First-principles data

1. Mg3MoN4 (Pmn21): r2SCAN magnetization M 0.00 Bohr magnetons per atom
2. KMn4Se8 (R-3m, no. 166): Boltzmann equation in r²SCAN (remark: without scattering by electrons or spins; metallic, and in good metals electrons carry most of the heat; the lattice part leaves out scattering by electrons, so may be too high) ratio of κ_L in the most conductive direction to that in the least conductive at 300 K (Boltzmann transport, r²SCAN) 12.57, smallest principal value of the lattice thermal conductivity tensor at 300 K from the Boltzmann transport equation with r²SCAN 0.22 W m⁻¹ K⁻¹, average lattice thermal conductivity at 300 K from the Boltzmann transport equation with r2SCAN 1.88 W m⁻¹ K⁻¹
3. Ge2Te3 (C2/c): r2SCAN B_0 10 GPa
4. CdZnSe2 (P-4m2, no. 115): HSE06 theoretical minimum direct band gap 1.77 eV, theoretical band gap including spin-orbit coupling 1.63 eV, mass density 5.37 g/cm³, energy above the lowest-energy combination of other phases 14 meV atom⁻¹; vs observed: CdZnSe2 (alloy, F-43m): band gap = 2.1 eV (experimental value quoted from Adachi's 2009 compilation)
5. Ca2YRuO6 (Pc, no. 7): r2SCAN B_0 144 GPa
6. BaCdAsF (P4/nmm, no. 129): r²SCAN+rVV10 mass density 6.21 g/cm³, energy above the lowest-energy combination of other phases -31 meV atom⁻¹, cohesive energy 3.99 eV/atom
7. CaGd4ON4 (I4/m, no. 87): r2SCAN (remark: without scattering by spins) lattice contribution to the thermal conductivity along a at 300 K (Boltzmann transport, r2SCAN functional) 7.59 W m⁻¹ K⁻¹, lattice thermal conductivity along the b axis at 300 K (BTE, r2SCAN) 7.59 W m⁻¹ K⁻¹, c-axis κ_lat at 300 K from first-principles Boltzmann transport (r²SCAN) 8.56 W m⁻¹ K⁻¹, isotopically pure average lattice thermal conductivity at 300 K (r2SCAN, BTE) 7.98 W m⁻¹ K⁻¹, lattice contribution to the thermal conductivity at 300 K, maximized over direction (Boltzmann equation, r2SCAN functional) 8.56 W m⁻¹ K⁻¹
8. CaMg3SiN4 (I41/a, no. 88), temperature: 300, mass of: Ca, mass: 87.6: Boltzmann equation in r²SCAN, with Ca's mass set to 87.6 average lattice thermal conductivity at 300 K (BTE, r2SCAN) with the atomic mass of one element changed 3.67 W m⁻¹ K⁻¹, maximum directional κ_L at 300 K from the r2SCAN phonon Boltzmann transport equation with one element's mass modified 3.70 W m⁻¹ K⁻¹, κ_lat along the lowest-conductivity axis (T = 300 K, BTE, r²SCAN, mass of one atomic species changed) 3.60 W m⁻¹ K⁻¹, r2SCAN-BTE phonon thermal conductivity anisotropy factor (highest/lowest direction) at 300 K after changing the atomic mass of one element 1.03, mean phonon thermal conductivity of the isotopically pure crystal at 300 K from the Boltzmann transport equation in r2SCAN, with the mass of one element altered 3.71 W m⁻¹ K⁻¹, r²SCAN BTE mode-averaged phonon linewidth normalized by frequency at 300 K with mass substitution on one element 1.54 %
9. GeSb2O5 (Cmc21): HSE06 theoretical band gap E_g 3.64 eV
10. Ca2Cu15Zn2 (R-3m): r2SCAN B_0 113 GPa
11. Ti2Sn3O10 (Cmm2, no. 35): r2SCAN volume per atom 11.4 Å³/atom
12. Ga3SiCN3 (Pmn21, no. 31): r2SCAN (remark: without LO-TO splitting) highest optical phonon frequency at Γ 848 1/cm